{"compound": "Au2CdSnS4", "space_group": "I-42m", "method": "r2SCAN meta-GGA", "volume [Å³ per atom]": 24.2}
{"compound": "LaY3Se6", "space_group": "Fdd2", "method": "DFT (PBEsol)", "mean electron mass [electron masses]": 0.42}
{"compound": "SrBi2O6", "space_group": "P-31m", "system": "biaxial ε∥ = +4.5%, (10-10) plane", "method": "DD-RSH-CAM+SOC", "calculated band gap [eV]": 4.03, "experimental value": "unstrained SrBi2O6 (PbSb2O6 type, P-31m): band gap = 1.93 eV"}
{"compound": "TaNbC", "space_group": "Fmmm", "method": "r2SCAN meta-GGA", "lowest optical phonon at the zone centre (negative if imaginary) [cm⁻¹]": 143.7}
{"compound": "LuPd2Ge2", "space_group": "I4/mmm", "method": "DFT (PBEsol)", "density of states within about 0.2 eV of the Fermi level [states/eV per atom]": 0.508, "Drude plasma energy (mean over directions) [eV]": 5.449, "Drude plasma energy (in the basal plane) [eV]": 4.574, "Drude plasma energy (along c) [eV]": 6.873, "resistivity times mean free path, ρλ (mean over directions) [10⁻¹⁶ Ω m²]": 11.17, "resistivity times mean free path, ρλ (in the basal plane) [10⁻¹⁶ Ω m²]": 14.87}
{"compound": "LiCuAl2Se4", "space_group": "I-42m", "method": "sX-LDA", "calculated band gap [eV]": 2.65}
{"compound": "Cd2Sn2SSe3", "space_group": "Pmm2", "method": "MACE-MPA-0 (machine-learned potential)", "volume [Å³ per atom]": 25.1}
{"compound": "InSb3SeTe5", "space_group": "Pm", "method": "rVV10", "bulk modulus [GPa]": 34}
{"compound": "wolframite-type nickel(II) tungstate", "system": "biaxial ε∥ = +1%, (001) plane", "method": "DFT (PBEsol)", "remark": "not the ground state; without LO-TO splitting", "top optical phonon [cm⁻¹]": 822, "experimental value": "unstrained NiWO4 (monoclinic wolframite, P2/c): highest zone-centre phonon = 892 cm⁻¹ (single crystal, 300 K, polarized Raman scattering)"}
{"compound": "Ag5H4F", "space_group": "C2/m", "method": "r2SCAN meta-GGA", "mean distance from the Ag site to its 6 nearest neighbours [Å]": 2.291}
{"compound": "Hf2GeN4", "space_group": "I-42d", "system": "+1.2% uniaxial strain along [001]", "method": "BEEF-vdW", "energy relative to the unstrained cell [meV/atom]": 1.148, "uniaxial stress, positive in tension [GPa]": 2.474}
{"compound": "ZrHfZn", "space_group": "I4mm", "method": "DFT-LDA", "volume [Å³ per atom]": 18.8}